- Al₃In₂P₂As₃ in Imm2, #44: DFT-HSE06 mean atomic volume 23.8 A^3/atom
- Sn₂GeSi(001) surface in P2₁/m, #11, 7.0 Å film, hydrogen-capped: DFT-r2SCAN EA 3.85 eV
- Ga₄CoRh₂La in R3̄m, #166, point defect Ga_La[0], 32-atom cell, from the pure elements: DFT-PBEsol E_form 3.15 eV
- Rh₂TaHf₃(110) surface in P4/mmm, #123, 4.6 Å film: optB88-vdW density of states N(E) averaged over approximately EF ± 0.2 eV 0.868 states/eV per atom
- Pt₃SeS₅, point defect Sb_Pt (next to 6 S) in a sheet, 1 in 9: HISS (remark: doubtful) EA 4.32 eV
- Ag₆GeSO₈ in I4₁/amd, #141: DFT-r2SCAN length of lattice vector a 6.981 angstrom, lattice parameter c 18.30 angstrom [expt.: a = 7.149, c = 18.063 Å (diffraction)]
- wolframite-type MoNiO₄(001) surface in P2/c, #13, 4.9 Å film: DFT-PBEsol (remark: not the ground state) IP 6.48 eV
- Mg₃CaO₄ in Pmmm, #47, point defect V_O[0] (site 3 of 3), 32-atom cell, from the pure elements: SevenNet-l3i5 (machine-learned potential) E_form 7.02 eV